| formula | space group | theory | magnetic moment [μB per atom] | measured |
|---|---|---|---|---|
| FeNi$_2$Zn | I4/mmm | r2SCAN meta-GGA | 1.03 | - |
| NiPt | P3m1 | r2SCAN meta-GGA | 0.00 | Ni0.5Pt0.5 (alloy, Fm-3m): saturation moment per atom 0.22 μB (average moment per atom) |
| ordered LiBa$_{0.5}$Sr$_{0.5}$Sb | P$\bar{3}$m1 | r2SCAN meta-GGA | 0.00 | - |
| ordered ScSe$_{0.8}$S$_{0.2}$ | I4/m | r2SCAN meta-GGA | 0.00 | - |